Calculated properties

| compound | symmetry | system | functional | result | measured |
|---|---|---|---|---|---|
| ordered Mg0.5Zn0.5O | R3m | - | HSE06+D3(BJ)-ATM+SOC | theoretical minimum direct energy gap 3.383 eV | Mg0.5Zn0.5O (alloy, P63mc): band gap 4.5 eV (film) |
| FeAsCl | Pmn21 | under 2.5 GPa pressure | r2SCAN meta-GGA | theoretical minimum direct energy gap 0.920 eV | - |
| LaLuAl2O6 | P4/mmm | - | DFT (PBEsol) | m_e* 0.49 m0 | - |
| SrNiOTe | Cmcm | - | DFT (PBEsol) | atomic volume 20.7 Å^3/atom | - |
| Li3CrS4 | P-43m | - | BLYP | atomic volume 28.3 Å^3/atom | - |
| YPS4 | I-4 | - | DFT (PBE) | heat of formation -0.90 eV atom⁻¹ | - |
| ordered GaTe0.5S0.5 | P4/mmm | under 1 GPa pressure | DFT (PBE) | DOS within ~0.2 eV of E_F 0.335 states/eV per atom; mean Fermi velocity ⟨v_F⟩ 9.076 10⁵ m/s | - |
| YIn2N3 | P-3m1 | - | PET-MAD-S 1.6+D3(BJ) (machine-learned potential) | incompressibility 173 GPa | - |